Ti2NbAl9 (Fmmm) by DFT-PBEsol → min. optical phonon freq. at Γ (imag. as negative) 124.5 cm-1, λ 0.143, conduction-electron mean free path at 300 K 15.18 nm
Au₄In₇Cu (P4̄3m) by PET-OMAD-S (machine-learned potential) → V/N 22 Å³/atom
LuVO₄ (Cmcm) by DFT-PBEsol → V/N 14 Å³/atom [lab value: LuVO4 (I41/amd): volume 12.80 Å³/atom (298 K, diffraction)]
ScBiO₃ (Cc) by DFT-HSE06 → theoretical bandgap energy 4.0 eV
Ga₄As₂BiP (I4̄), (110) plane strained biaxially by -0.8% by HSE12s → theoretical minimum vertical band gap 0.811 eV, strain-induced change in total energy 1.464 meV per atom, mean in-plane stress (negative in compression) -1.226 GPa
ordered Y₂S₂Te₀.₅Se₀.₅ (C2/m) by PET-MAD-S 1.6 (machine-learned potential) → min. optical phonon freq. at Γ (imag. as negative) 34.85 cm-1
Ga₅N₂P₂As (Imm2) by DFT-r2SCAN → lattice parameter a 3.649 Å, unit-cell edge length b 3.650 Å, c-axis lattice parameter 24.95 Å, mass density 5.131 g/cm³, avg. NN distance r_NN 2.186 Å
InGa₄BAs₆ (P3m1) by PET-MAD-S 1.6+D3(BJ) (machine-learned potential) → min. optical phonon freq. at Γ (imag. as negative) 36.62 cm-1
Ca₃Cd₂Se₄Te (Cm) by DFT-r2SCAN → V/N 26 Å³/atom
MgCdZn2Se2S2 (C2) by MACE-MPA-0+D3(BJ) (machine-learned potential) → bulk modulus B 61 GPa
ordered Ga₀.₂₅Al₀.₇₅N (P3m1), at 10 GPa by DFT-r2SCAN → lattice parameter a 3.081 Å, c-axis lattice parameter 9.916 Å, mass density 4.210 g/cm³, avg. NN distance r_NN 1.871 Å, minimum first-shell distance around Ga 1.898 Å, longest Ga–neighbour distance in the first coordination sphere 1.940 Å
Hf₅W (P4/mmm) by GAM → formation energy per atom 0.2 eV/atom
HfZrMn4 (F-43m), -0.5% uniaxial strain along [110] by AM05 → net magnetic moment μ 0.5 μ_B/atom
TaMoW6 (Cmmm) by PET-OMat-S (machine-learned potential) → V/N 16 Å³/atom
Hf₂ZrRh (P4/mmm), uniaxially strained by +1.6% along [110], zero transverse strain by PET-MAD-S 1.6 (machine-learned potential) (remark: without LO-TO splitting) → highest Γ-point phonon frequency 150 cm-1
Al₂O₃ (R3m), (0001) plane strained biaxially by +3% by rigid-ion Morse (force field) → strain-induced change in total energy 24.14 meV per atom, mean in-plane stress (negative in compression) 13.83 GPa
LaHfPt2Ge2 (P-3m1) by SevenNet-l3i5 (machine-learned potential) → isotropic shear modulus μ (Hill approximation) 28.43 GPa, VRH Young's modulus 78.86 GPa, single-crystal elastic constant C11 199.2 GPa, single-crystal elastic constant C12 133.1 GPa, single-crystal elastic constant C13 85.36 GPa, single-crystal elastic constant C33 116.9 GPa
ordered Sn₀.₄Si₀.₂Ge₀.₄ (Cm) by DFT-PBEsol → bulk modulus B 57 GPa
Mg3CdO4 (Pmmm), +1.5% uniaxial strain along [100] by LDA (VWN) → theoretical bandgap energy 1.8 eV
Ti2NiAl3 (R-3m) by PET-OMat-S (machine-learned potential) → V/N 15 Å³/atom
MgScSe₂ (R3̄m) by DFT-r2SCAN → density of electronic states g(E) within roughly 0.2 eV on either side of the Fermi level 0.525 states/eV per atom, mean Fermi velocity ⟨v_F⟩ 3.832 10⁵ m/s, Drude ħω_p (rms average over x, y and z) 3.521 eV, ω_p (basal plane) 3.864 eV, c-axis Drude plasma frequency 2.706 eV, (ρλ)_avg over directions 17.46 10⁻¹⁶ Ω m²
In3AlPAs3 (Cm) by vdW-DF → V/N 29 Å³/atom
GaBiO₄ (Cmmm) by HISS → v_t (polycrystal) 3.430 km s⁻¹, Debye temperature from elastic constants 507.8 K
BaSr₂NiO₄ (C2/c) by RS-DDH → largest single-site spin moment (m_max) 1.465 μB
AlN (R3m), uniaxially strained by +1.6% along [0001] by DFT-PBEsol → theoretical minimum vertical band gap 4.000 eV [lab value: AlN (F-43m): smallest direct gap 5.93 eV (film, spectroscopic ellipsometry)]
NbRuC (P3m1) by PET-MAD-S 1.6 (machine-learned potential) → bulk modulus B 235 GPa
ZrRu3O8 (Immm), on the lattice of TiRu3O8 by DFT-HSE06 → density of electronic states g(E) within roughly 0.4 eV on either side of the Fermi level 0.402 states/eV per atom
TiAl (Cmcm) by DFT-PBEsol → density of electronic states g(E) within roughly 0.4 eV on either side of the Fermi level 0.839 states/eV per atom, highest phonon frequency at q = 0 for the cell used in the calculation 428.0 cm-1
VSi (P2₁3) by DFT-PBEsol → V/N 13 Å³/atom
Ta₆PtAg (Pm3̄) by WC (remark: doubtful: the average over energy may be far from the value at the Fermi level itself, and can even change the other way) → density of electronic states g(E) within roughly 0.2 eV on either side of the Fermi level 1.136 states/eV per atom
PdRuF6 (R-3), -1% biaxial strain in the (0001) plane by DFT-r2SCAN (remark: doubtful: two programs disagree under PBEsol) → net magnetic moment μ 0.0 μ_B/atom
TaNbRuCu (P2/m) by DFT-r2SCAN → formation energy per atom -0.1 eV/atom